Q: What does r²SCAN give for Sc2CdSi2 in P4/mbm?
A: The calculated bandgap is 0.00 eV.

Q: What does PBEsol give for Cs2MoOF5 in I4mm, no. 107 (biaxially strained by -1.2% in the (001) plane)?
A: The total magnetic moment per atom is 0.11 μ_B/atom.

Task: estimate the HSE06 result for Ca2Sn3O8 in C2/m, no. 12 ([010] axis strained uniaxially by +1%).
Answer: calculated bandgap 4.28 eV

Q: What does LDA give for Pt5Rh in P4/mmm, no. 123?
A: The calculated bandgap is 0.00 eV.

Task: estimate the r²SCAN result for CuYTe2 in I-42d, no. 122.
Answer: enthalpy of formation -0.85 eV atom⁻¹

Task: estimate the r²SCAN result for Pb2SSe in I4_1/amd, no. 141 (at a pressure of 2 GPa).
Answer: cell length a 6.014 Å, c lattice constant 12.01 Å, mass density 8.036 g cm⁻³ and avg. NN distance rNN 2.951 Å

Task: estimate the HISS+SOC result for Ca2Ni3Sn in R-3m.
Answer: calculated bandgap 0.00 eV

Q: What does PET-OMat-S (machine-learned potential) give for NaH in R3m?
A: The average volume per atom is 14.3 A^3/atom.
In experiments on NaH (Fm-3m), the volume is 14.53 Å³/atom (diffraction).

Task: estimate the PBEsol result for Zr2MgIn in Pmmm.
Answer: lowest optical phonon frequency at Γ (imaginary shown as negative) 114.6 cm^-1, electron-phonon coupling constant λ 0.350 and average distance an electron travels between collisions at room temperature 6.396 nm

Task: estimate the HSE06 result for SnGe in P-3m1, no. 164 ((0001) biaxial strain, ε∥ = +1.6%, ε⊥ = 0).
Answer: average DOS within approximately ±0.2 eV of the Fermi level 0.117 states/eV per atom

Q: What does PET-OMat-S (machine-learned potential) give for half-Heusler TiPtGe ((001) biaxial strain, ε∥ = +1.6%, ε⊥ = 0)?
A: The lowest optical phonon frequency at Γ (imaginary shown as negative) is 176.0 cm^-1.

Q: What does rVV10 give for CdAt2 in R-3m?
A: The mh* (harmonic average over directions) is 0.644 m_0, the VRH shear modulus G is 8.49 GPa, the E_VRH is 22.33 GPa, the elastic constant C11 is 39.16 GPa and the elastic constant C12 is 15.81 GPa.

Task: estimate the HSE06 result for La4O4TeS in Cmmm, no. 65 (remark: without LO-TO splitting).
Answer: highest-frequency Γ mode without LO–TO splitting 546 cm^-1

Task: estimate the r2SCAN+rVV10 result for 1T-manganese diselenide.
Answer: enthalpy of formation -0.70 eV atom⁻¹
When MnSe2 (Pa-3) is measured, the formation enthalpy is -40 kcal/mol.

Q: What does HSE03 give for HfTaNbMo3 in Cmm2?
A: The average DOS within approximately ±0.2 eV of the Fermi level is 0.792 states/eV per atom.

Q: What does AM05 give for CsRbV2N4 in F-43m, no. 216?
A: The calculated bandgap is 0.52 eV.

Q: What does PET-OMat-S (machine-learned potential) give for MnFePt2Ni8 in C2/m, no. 12?
A: The average volume per atom is 11.9 A^3/atom.

Task: estimate the SCAN+rVV10 result for Cu6AlGa in P-6m2, no. 187.
Answer: calculated bandgap 0.00 eV

Task: estimate the r²SCAN result for TiCu in Pmma, no. 51 (remark: doubtful: it relaxed to a cell whose proportions differ from the given one's by over 8%).
Answer: lowest optical phonon frequency at Γ (imaginary shown as negative) 102.0 cm^-1

Q: What does PBEsol give for TiVInC in P-3m1?
A: The lowest optical phonon frequency at Γ (imaginary shown as negative) is 67.87 cm^-1, the basal-plane resistivity due to electron-phonon scattering at room temperature is 25.83 uOhm cm, the 300 K lattice-scattering resistivity along c is 60.72 uOhm cm, the electron-phonon coupling constant λ is 0.356 and the average distance an electron travels between collisions at room temperature is 10.61 nm.

Task: estimate the r²SCAN result for BaZn2Sn3 in P6/mmm, no. 191.
Answer: mass density 6.473 g cm⁻³, avg. NN distance rNN 3.023 Å, cell length a 6.525 Å, c lattice constant 4.342 Å and average nearest-neighbor distance at the 6-coordinate Zn site 2.874 Å

Q: What does LDA give for Mg3ZnO4 in Pm-3m, no. 221 (biaxially strained by -1% in the (001) plane)?
A: The strain energy Es is 2.140 meV per atom and the mean biaxial stress (tension positive) is -3.852 GPa.

Task: estimate the HSE06 result for RuPtO4 in Cmmm, no. 65 ((001) biaxial strain, ε∥ = +2.4%, ε⊥ = 0) (remark: doubtful: the run may have ended in a false, metastable or unconverged electronic or spin state).
Answer: lowest optical phonon frequency at Γ (imaginary shown as negative) -1395 cm^-1

Q: What does M05 give for BiP3 in R3?
A: The calculated Eg (direct) is 1.844 eV.